Calculated properties

| formula | symmetry | system | theory | remark | result | measured |
|---|---|---|---|---|---|---|
| cesium nitrite | P3₁21, trigonal | - | revM06 | - | computed band gap 6.54 eV | - |
| In4Al2N3As3 | P3m1 | - | HSE06 | - | computed band gap 0.00 eV | - |
| wurtzite-stannite copper cadmium germanium sulfide | - | uniaxially strained by +0.8% along [001] | r2SCAN | - | conduction-band effective mass 0.15 m₀ | - |
| RuTiTaO₆ | P4₂nm, tetragonal | - | PET-OMat-S (machine-learned potential) | - | compression modulus 210 GPa | - |
| Ba2ZnO3 | P-3m1 | - | LDA | - | formation energy -2.36 eV per atom | - |
| VHg | P21/m | - | WC | - | mean magnitude of the group velocity on the Fermi surface 2.780 10⁵ m/s | - |
| K₂AlGaSe₄ | C2, monoclinic | C2-type order, 33% pairs of dissimilar atoms | AM05 | doubtful: it includes the strain energy of another functional's geometry | formation energy -1.08 eV per atom | - |
| cobalt pyrophosphate | C2/m, monoclinic | - | PBEsol | - | density of electronic states g(E) within roughly 0.4 eV on either side of the Fermi level 0.544 states/eV per atom; spin polarisation in the vicinity of the Fermi level -99.58 %; largest on-site spin moment 2.614 Bohr magnetons | - |
| ZrWCSi | R3m, rhombohedral | - | MACE-MPA-0 (machine-learned potential) | without LO-TO splitting | highest-frequency Γ mode without LO–TO splitting 421 cm^-1 | - |
| Hf₂FePtSb₂ | I4̄2d, tetragonal | biaxially strained by +2.4% in the (001) plane, cell otherwise fixed | r2SCAN | doubtful | conduction-band effective mass 2.84 m₀ | - |
| Sc4TeSe5 | C2 | - | LDA | - | mean atomic volume 23.7 Å³/atom | - |
| Al₄N₃P | R3m, rhombohedral | - | HSE06 | - | computed band gap 0.00 eV | - |
| NiAs-type aluminum arsenide | P6₃/mmc, hexagonal | - | r2SCAN | - | mean atomic volume 18.1 Å³/atom | AlAs (F-43m): volume = 22.67 Å³/atom (diffraction) |
| Pt2Zn4GaSi | P-6 | - | HSE06 | - | density of electronic states g(E) within roughly 0.4 eV on either side of the Fermi level 0.122 states/eV per atom | - |
| calcium zirconate | Amm2, orthorhombic | with the lattice vectors of PbZrO₃ | HSE06 | - | strong-absorption onset (α = 10 μm⁻¹) 6.154 eV; R(589 nm) 9.876 %; refractive index at 589 nm 1.917; absorption index k at 589 nm 0.000; refractive index at 193 nm 2.657; absorption index k at 193 nm 0.271 | unstrained CaZrO3 (orthorhombic perovskite, Pnma): refractive index = 2.05 (at 589 nm, least principal value) |
| Pb₅STe₂Se₂ | Imm2, orthorhombic | uniaxially strained by +1% along [010] | PET-OMAD-S (machine-learned potential) | - | mean atomic volume 30.2 Å³/atom | - |